Simulation summary

1. sursassite (Mn2Al3Si3O14H3): optB86b-vdW lattice parameter a 8.672 Å, cell length b 5.773 Å, unit-cell edge length c 9.698 Å, unit-cell angle β 109.09 deg
2. tetragonal Cu2CeSi2 (I4/mmm): r²SCAN+D4 lattice parameter a 4.048 Å, unit-cell edge length c 9.890 Å [observed: a = 4.1, c = 9.924 Å (ThCr2Si2 type, powder, 300 K, X-ray diffraction)]
3. orthorhombic Au3Tm (Pmmn): BLYP lattice parameter a 5.098 Å, cell length b 6.414 Å, unit-cell edge length c 5.180 Å [observed: a = 5.068, b = 6.03, c = 4.93 Å (diffraction, on the paper's own axes)]
4. lawsonite (CaAl2Si2O7(OH)2·H2O) (Cmcm): MS2 lattice parameter a 5.833 Å, cell length b 8.817 Å, unit-cell edge length c 13.123 Å [observed: a = 5.854, b = 8.797, c = 13.139 Å (diffraction, on the paper's own axes)]
5. body-centered cubic Nb: PBE+D3 lattice parameter a 3.265 Å [observed: a = 3.302 Å]
6. chalcopyrite CuTlSe2: B3LYP lattice parameter a 6.002 Å, unit-cell edge length c 12.143 Å [observed: a = 5.83, c = 11.6 Å (chalcopyrite, 298 K)]
7. tetragonal MoSrO4: revTPSS lattice parameter a 5.426 Å, unit-cell edge length c 12.002 Å [observed: a = 5.383 Å (powder X-ray diffraction)]
8. tetragonal Ni2TmB2C (I4/mmm): r²SCANh lattice parameter a 3.464 Å, unit-cell edge length c 10.412 Å [observed: a = 3.49, c = 10.628 Å (5 K, 11B-enriched, neutron powder diffraction)]
9. thiospinel Cr2MnS4: optB86b-vdW lattice parameter a 9.978 Å [observed: a = 10.05 Å (spinel structure)]
10. rhombohedral SnP2S6 (R3): GGA-PBE lattice parameter a 6.142 Å, unit-cell edge length c 22.475 Å [observed: a = 5.999, c = 19.424 Å (layered rhombohedral R3, hexagonal setting)]
11. zinc-blende CuF: BLYP lattice parameter a 4.948 Å
12. beta-GaS: revTPSS (remark: it relaxed far from the starting structure) lattice parameter a 3.586 Å, unit-cell edge length c 19.180 Å [observed: a = 3.59, c = 15.49 Å (hexagonal, layered)]